First-principles data

According to LC-ωPBE-D3(BJ)/SMD//B3LYP-D4 with no outer waters, the ligand-exchange equilibrium [In(H2O)6]³⁺ + C8H4O4²⁻ ⇄ [In(C8H5O4)(OH)(H2O)4]⁺ + H2O in aqueous medium (ligand, in any protonation state: phthalate) (remark: the same calculation in ωB97M-V/SMD missed its lab check; the method's mean absolute error on like measurements is 8.8 log units) has a log K for binding at 25 °C of 15.5. According to B2GP-PLYP-D3(BJ)//ωB97X-D3(BJ), the gas-phase dissociation CoCl2(PH3) → CoCl(PH3) + Cl (remark: not checked against measurements) has a bond dissociation energy at 0 K of 3.02 eV. According to rev-vdW-DF2, breakdown of Ir(C2H4)2 already adsorbed on Al/Ir-terminated IrAl(110) into Ir(C2H4)* and C2H4* (remark: this method missed its lab check) has a reaction barrier measured from the adsorbed reactant of 0.72 eV. According to transition-state theory on HSE06-D3(BJ)//r2SCAN+rVV10, MoO2Cl2 adsorbed on a full inhibitor layer of acetic acid (bound by AcOH + NH2* → C2H3O2* + NH3; 4.3 per nm²) on amorphous Si3N4 with 4.3×10¹⁴ cm⁻² NH2 and 4.3×10¹⁴ cm⁻² NH (lateral cell area: 1.16 nm²) (remark: not checked against measurements; one patch of a glass that a learned potential made; the slab has a lower form; with estimated vibrations) has a kB T² d ln k_des/dT for molecular desorption at 400 °C of 1.12 eV, a log10 of the molecular desorption rate constant in s⁻¹ at 250 °C of 6.4, a log10 of the molecular desorption rate constant in s⁻¹ at 400 °C of 8.9 and a log10 of the molecular desorption rate constant in s⁻¹ at 550 °C of 10.4. At the HSE06 on r2SCAN+rVV10 geometries level, HfO2:Mg (6.25 cat%) in the monoclinic P21/c phase with compensating V_O on 3.12% of sites (film constrained in plane to the (001) net of the polar phase, biaxially strained by +2%, own lowest-energy orientation, alloy modeled by one Hf30Mg2O62 SQS) (remark: not checked against measurements) shows a theoretical bandgap energy (counting any defect levels) of 5.34 eV. At the r2SCAN+rVV10 level, polar orthorhombic (Pca21) ZrO2 with B on 12.5% of the cation sites and compensating vacancies on 3.12% of the O sites (stress-free, one quasi-random Zr28B4O62 cell, single domain, axis 1 the long one and 3 along the polarization as counted from fluorite) (remark: not checked against measurements; the polar phase is strongly distorted) shows an e33 piezoelectric coefficient of -0.78 C m⁻², an e31 piezoelectric coefficient of -0.89 C m⁻², an e32 piezoelectric coefficient of -0.63 C m⁻², an e15 piezoelectric coefficient of -0.17 C m⁻² and an e24 piezoelectric coefficient of 0.42 C m⁻². According to r2SCAN+rVV10//rev-vdW-DF2, the reaction Al(CH3CH(CH2)CH3)2(CH3O)* → Al(CH3CH(CH2)CH3)2* + CH3O* on Al-terminated Al3Ta(110) (remark: the same calculation in rev-vdW-DF2 missed its lab check) has a transition-state energy relative to the gas-phase reactant of -1.66 eV. At the r2SCAN on HSE06 geometries level, a Ge dopant on a Si site paired with an O interstitial in low quartz (SiO2) (charge +2, spin 1, about C1 symmetry, nucleus: O with 1 O at 1.22 Å and 1 Si at 1.93 Å, 1.22 Å from the atom with the most spin) (remark: in a test radical the isotropic part was over 25% off the all-electron value) shows a Fermi contact hyperfine coupling a_iso of ¹⁷O of -54.8 MHz and an anisotropic ¹⁷O hyperfine coupling constant b (A∥ = a + 2b) of 33.4 MHz. At the B2GP-PLYP-D3(BJ)//ωB97X-D3(BJ) level, the gas-phase dissociative ionization e⁻ + GaH2(NMe3) → GaH2 + NMe3⁺ + 2 e⁻ (remark: not checked against measurements) shows a thermochemical threshold Eth(0 K) of 8.69 eV. At the PBEsol + Boltzmann transport with a constant mean free path level, NaTl-type LiAl (structure optimized with r2SCAN) (remark: not checked against measurements) shows a three-axis average of the transverse orbital MR at a field-mean free path product of 100 T nm of 3.6 %, a three-axis average of the transverse orbital MR at a field-mean free path product of 1000 T nm of 110 %, an orbital contribution to the longitudinal magnetoresistance at Bλ = 100 T nm, averaged over x, y and z of 1.7 % and an orbital contribution to the longitudinal magnetoresistance at Bλ = 1000 T nm, averaged over x, y and z of 37 %. At the ωB97M-V/SMD//B3LYP-D4 with no outer waters level, the aqueous conversion of [Sn(NH3)3(H2O)2]²⁺ (roughly square pyramidal, singlet) to [Sn(NH3)3]²⁺ (trigonal pyramidal, singlet) (mass-balanced with liquid-phase water) (remark: not checked against measurements) shows a standard Gibbs free energy change at 25 °C of -4.9 kJ/mol. At the r2SCAN+rVV10 level, the reaction O-H* + Ru(EtCp)2 → O-Ru(EtCp)* + EtCpH (first ligand exchange) on hydroxylated monoclinic HfO2(-111) with 2.3 terminal and 2.3 bridging OH/nm² (1.31 nm² slab cell) (remark: this method missed its lab check on barriers; the reference surface relaxed to a lower form) shows a ΔE‡ (from the adsorbed state) of 1.98 eV, an ETS relative to separated reactants of 0.90 eV, an energy barrier of the reverse surface reaction, from adsorbed products of 0.39 eV and an overall reaction barrier, maximum energy rise from any state to a subsequent state, including product desorption of 2.99 eV. According to RPBE//r2SCAN+rVV10, the reaction 1/2 H2(g) → H(surface) on copper (110) surface, bare before adsorption, with 11.2 × 10¹⁴ H atoms/cm² adsorbed (lateral cell area of 0.72 nm²) (remark: r2SCAN+rVV10 missed its lab check) has a ΔEr averaged over coverage from 0 to this value of -0.04 eV and an average ΔE of reaction over the coverage range from 8.4 per nm² to the present coverage of -0.07 eV. At the PBE0-D3(BJ)//ωB97X-D3(BJ) level, the gas-phase dissociative electron attachment e⁻ + AlH2I → AlHI⁻ + H (remark: not checked against measurements) shows a thermochemical threshold Eth(0 K) of 1.50 eV. According to PBE0-D3(BJ)//ωB97X-D3(BJ), the gas-phase ion-pair formation e⁻ + ZrCl(OMe)3 → ZrCl(OMe)2⁺ + OCH3⁻ + e⁻ (remark: not checked against measurements) has a thermochemical threshold Eth(0 K) of 9.78 eV. When YNi (Pnma) is measured, a = 7.156, b = 4.124, c = 5.515 Å (diffraction, on the paper's own axes). At the r2SCAN level, FeB-type YNi (Pnma) (cell edges ordered b < c < a) shows a unit-cell parameter a of 7.191 Å, a b lattice parameter of 4.074 Å and a length of lattice vector c of 5.486 Å. According to DD-RSH-CAM, Ta on Zr's site in ZrO2 (P42/nmc) (remark: this charge state isn't settled) has a nearest-neighbour distance dNN of Ta (neighbour: O), charge -3 of 2.05 Å and an off-center distance of the Ta dopant, charge state -3 of 0.55 Å. At the HSE06 + transition-state theory with r2SCAN prefactors level, an O vacancy in amorphous InGaZnO4 (cooled at 270 K/ps) (168-atom sample no. 1) (remark: a learned potential made the glass; not checked against measurements; the highest saddle's energy is only estimated; corrected for the glass's own relaxation) shows a lg(D / cm² s⁻¹) at 100 °C for q = +2 of -22.2, a lg(D / cm² s⁻¹) at 200 °C for q = +2 of -17.5, a lg(D / cm² s⁻¹) at 300 °C for q = +2 of -14.5 and a lg(D / cm² s⁻¹) at 400 °C for q = +2 of -12.4. At the ωB97M-V/SMD//B3LYP-D4 level, the third intermediate in the aqueous cleavage of the Si-Si bond of SiH2-SiH2 in the ring SiH2(SiH2)4 (a cluster model of amorphous silicon) by F⁻ (3 further explicit waters, etchant at 1 mol/L, associative path; at this point: with the bond broken and a new group on the center) shows an IAO atomic charge at the Si centre of 0.90 e and an IAO charge on the leaving Si of -0.35 e. According to ωB97M-V//ωB97X-D3(BJ), gaseous RuMeCl3 (name: trichloro(methyl)ruthenium) (remark: a ground state's spin is unsure) has an energy change of the cation on relaxation from the neutral geometry of -0.12 eV and an E(anion//anion) − E(anion//neutral) of -0.80 eV. According to rev-vdW-DF2, TiI4 adsorbed on bare Mo(110) (coverage 0.89 per nm², intact) (remark: partly dissociated, with a bond stretched by over 18%; at best metastable, as a reacted form is lower in r2SCAN+rVV10) has a shortest Ti-Mo bond length between adsorbate and surface of 2.53 Å. At the r2SCAN+rVV10 level, the short-circuited TiN(111)/wz-Al0.67Sc0.33N(0001)/TiN(111) heterostructure with each electrode terminated by its Ti plane (8 cation planes thick, ordered alloy with zigzag chains of the rarer cation, rock-salt TiN strained to fit the film, single domain, with 1/3 N added for each outermost cation at its top interface, polarized toward the top interface, at the interface that the polarization points toward) (remark: not checked against measurements; the electrode is strained by up to 5.6%) shows a distance along the interface normal from the film's last cations to the 1st electrode layer of 2.95 Å, a vertical buckling in the electrode's terminating layer at the interface of 0.28 Å, a net Bader charge on the half of the electrode adjacent to the interface of 3.46 e/nm², an average net Bader charge of the outermost N in the film of -2.12 e and a greatest out-of-plane protrusion of the film's N atoms past its interfacial cation layer of 1.78 Å. According to optB88-vdW//rev-vdW-DF2, the reaction Ru(C6H6)(chd)* → Ru(C6H6)* + chd* on Ru(0001) precovered with 1.3 chd per nm² (1.59 nm² cell, chd: 1,3-cyclohexadiene) (remark: the same calculation in rev-vdW-DF2 missed its lab check on clean surfaces' barriers; the search may have missed a lower arrangement of the layer; only an estimate, as no saddle converged) has a reaction barrier measured from the adsorbed reactant of 3.21 eV and a transition-state energy relative to the gas-phase reactant of 1.97 eV. At the RPBE//rev-vdW-DF2 level, CH3 adsorbed on Ni-terminated δ-Ni2Si(100) (axes b < a < c) (remark: the same calculation in rev-vdW-DF2 missed its lab check) shows an energy of adsorption (negative = exothermic) of -1.64 eV and a formation energy w.r.t. CH4(g) + H2(g) of 0.73 eV.